When MnIn (space group P6/mmm) (-2% uniaxial strain along [11-20]) is calculated with SevenNet-0 (machine-learned potential), the softest optical mode frequency at q = 0 (negative if unstable) is 41.29 1/cm. When Y₂ScGaN (space group P4/mmm) is calculated with OFR2, the volume per atom is 19.4 Å^3/atom. When MoAl (space group Pmma) is calculated with r²SCAN, the volume per atom is 15.2 Å^3/atom. When CoPd₅ (space group P6̄2m) is calculated with LDA, the magnetization M is 0.64 μB per atom. When magnesium gallium selenide (space group P4̄2m) is calculated with LDA, the volume per atom is 24.1 Å^3/atom. We ran EAM (force field) on Ti₂Cu₃Ag (space group P6̄m2) and found that its G_VRH is 32.61 GPa, its E_VRH is 88.69 GPa, its frequency of the highest optical mode at Γ in the computed cell is 328.3 1/cm, its mixing energy relative to TiCu₂ and TiAg₂ in the P6/mmm structure is 32.61 meV/atom, its Poisson's ratio from the Hill-averaged bulk and shear moduli is 0.360 and its polycrystalline longitudinal elastic wave velocity vl is 4.547 km s⁻¹. When ScAgPb (space group F4̄3m) is calculated with rSCAN (remark: doubtful: it includes the strain energy of another functional's geometry), the E_f is -0.35 eV/atom. We ran r²SCAN on fergusonite lanthanum orthoniobate and found that its volume per atom is 14.0 Å^3/atom. Experimentally, it has a volume of 13.95 Å³/atom (diffraction). When Cs2LiInCl6 (space group P-3m1) (+1.5% uniaxial strain along [1-100], other dimensions held) is calculated with GGA-PBEsol (remark: without LO-TO splitting), the ω_max(Γ) is 340 1/cm. When unstrained Cs2LiInCl6 (R-3m) is measured, the highest zone-centre phonon is 321 cm⁻¹ (powder, Raman). When Ba₂AgAuO₄ (space group C2/m) is calculated with PBE0+SOC, the calculated minimum direct band gap is 3.006 eV. We ran r²SCAN on Ba₃SrMg₂As₄ (space group Cm) and found that its average distance between Ba and its 7 nearest neighbours is 3.448 Å and its average distance between Sr and its 7 nearest neighbours is 3.258 Å. When VPd6In (space group P4/mmm) is calculated with HISS, the magnetization M is 0.32 μB per atom. We ran LDA on PbBi₂O₄ (space group R3̄m) and found that its calculated E_gap is 1.83 eV. When Nb4VCrC2N4 (space group Cm) (-1.5% biaxial strain in the (100) plane) is calculated with r²SCAN, the calculated E_gap is 0.00 eV. We ran GGA-PBEsol on Mg₃HgZn₄Te₈ (space group P3m1) and found that its harmonic average of the effective mass of holes over crystal directions is 0.250 m_0, its G_VRH is 15.80 GPa, its E_VRH is 42.16 GPa, its C11 is 64.58 GPa and its C12 is 32.72 GPa. We ran HSE on SnGe (space group P-6m2) (+1.5% uniaxial strain along [0001]) and found that its calculated E_gap is 0.00 eV. We ran HSE on MgCdMn4Te6 (space group P3m1) (on the lattice of MgCdZn4Te6) and found that its maximum spin magnetic moment on a single atom is 4.525 μB. When Cs₂PdH₄ (space group I4/mmm) is calculated with HSE, the volume per atom is 25.2 Å^3/atom. When ordered Mg₀.₇₅Hg₀.₂₅S (space group Cmmm) is calculated with HISS, the calculated E_gap is 1.59 eV. When CdBeZn2S4 (space group P3m1) is calculated with HISS+SOC, the calculated E_gap is 3.42 eV. When rock salt stannous selenide (space group Fm3̄m) is calculated with GGA-PBEsol, the bulk modulus B is 55 GPa. Experiment gives SnSe (alpha-SnSe, GeS type, orthorhombic Pnma) a bulk modulus of 31.1 GPa (synchrotron powder XRD in DAC). When LuZr₃N₄ (space group Pm3̄m) is calculated with r²SCAN, the bulk modulus B is 245 GPa. When zirconium(IV) telluride (space group R3̄m) (+2.4% uniaxial strain along [11-20], other dimensions held) is calculated with HSEsol+SOC, the calculated E_gap is 0.00 eV. When CsKGaCl₅ (space group Imm2) is calculated with r2SCAN+D3(BJ)-ATM (remark: doubtful), the harmonic average of the effective mass of holes over crystal directions is 2.232 m_0. We ran r²SCAN on ordered Sn₀.₂₅Ge₀.₃₇₅Si₀.₃₇₅ (space group R3m) and found that its volume per atom is 24.6 Å^3/atom. When L12 AlPt₃ is calculated with HISS, the volume per atom is 14.4 Å^3/atom. We ran AM05 on MnCoP₄ (space group P2/m) (on the lattice of MnRuP4) and found that its magnetization M is 0.13 μB per atom. When VBiO5 (space group C2/c) is calculated with TM, the E_f is -1.52 eV/atom. We ran LDA on K₂PdO₃ (space group C2/m) and found that its E_f is -1.25 eV/atom. We ran LDA on BaZnNiGa (space group R3m) and found that its E_f is -0.29 eV/atom. When NbSi3C4 (space group R3m) is calculated with r²SCAN, the volume per atom is 11.3 Å^3/atom. We ran GGA-PBEsol on K₂TlAsCl₆ (space group R3) and found that its Debye characteristic temperature from elastic data is 155.5 K.